DFT results

Ga2Al2N3As (P3m1, #156) (uniaxially strained by +2% along [11-20], zero transverse strain) was studied in r²SCAN+rVV10, where its calculated energy band gap equals 0.0 eV. cubic BaTiO3 (Pm-3m) was studied in GGA-PBE (remark: without LO-TO splitting), where its highest Γ-point phonon frequency equals 453 cm⁻¹. When BaTiO3 (tetragonal perovskite, P4mm) is measured, the highest zone-centre phonon is 520 cm⁻¹ (powder, 300 K, Raman spectroscopy). Within PET-MAD-S 1.6 (machine-learned potential), TeMoO6 (P4/mmm, #123) (remark: without LO-TO splitting) is found to have a highest Γ-point phonon frequency of 922 cm⁻¹. Within MACE-MPA-0 (machine-learned potential), ReNi4 (I4/m, #87) is found to have a formation energy per atom of 0.0 eV/atom. Within GGA-PBE, La5Co3Al2 (I2_13, #199) is found to have a max. atomic spin moment ms of 0.000 μ_B. Within GGA-PBE, TiWO4 (Cmmm, #65) (fixed TiVO4 cell) is found to have a density of states within about 0.2 eV of the Fermi energy of 0.618 states/eV per atom. WC-type zirconium monotelluride ((0001)-plane biaxial strain: +1.5%) was studied in GGA-PBE (remark: without LO-TO splitting), where its highest Γ-point phonon frequency equals 198 cm⁻¹. Within DFT-LDA, Pt3SSe5 (P3m1, #156) ((0001)-plane biaxial strain: +1%) is found to have a calculated energy band gap of 0.0 eV. HfIrSi2 (Pmma, #51) was studied in rSCAN (remark: doubtful: it includes the strain energy of another functional's geometry), where its formation energy per atom equals -0.5 eV/atom. beta-tin(II) sulfide was studied in rev-vdW-DF2, where its unit-cell edge length a equals 4.085 Å, its b-axis length equals 11.51 Å, its cell parameter along the c axis equals 4.100 Å, its crystal density equals 5.192 g cm⁻³ and its average nearest-neighbor distance ⟨dNN⟩ equals 2.604 Å. In the lab, SnS (orthorhombic, Pnma) shows a density of 5.22 g/cm³ (298 K). Ba2LaSbO6 (C2/m, #12) (under an applied pressure of 12 GPa) was studied in GGA-PBEsol, where its longest La–neighbour distance in the first coordination sphere equals 2.283 Å and its relative volume change equals -7.598 %. Within GGA-PBEsol, In2ScBN4 (Cm, #8) (remark: without LO-TO splitting) is found to have a highest Γ-point phonon frequency of 856 cm⁻¹.